Computed values

Ir (R-3m) by LDA (VWN) => calculated band gap 0.00 eV [experimental value: Ir (Fm-3m): band gap 0 eV (a metal, no gap)]
ZrCd2O4 (Imma, No. 74), keeping the Mg2ZrO4 lattice by DFT-LDA => calculated band gap 2.03 eV
CdZn3RhSc (R3m, No. 160) by HSE06 hybrid DFT => calculated band gap 0.35 eV
InAgAu4 (C2/m, No. 12), +1.6% strain along the [001] axis, no transverse cell relaxation by SCAN => calculated band gap 0.00 eV
SnSrSSe (P4/mmm, No. 123) by WC => calculated band gap 0.00 eV
HgK2Te (Fm-3m, No. 225) by DD-PBE0 => calculated band gap 2.49 eV
Pt3RuCa2 (R-3m, No. 166) by optB88-vdW => calculated band gap 0.00 eV
rock-salt zinc(II) sulfide (Fm-3m, No. 225) by HISS => calculated band gap 1.12 eV [experimental value: ZnS (phase not stated): band gap 3.6 eV (bulk)]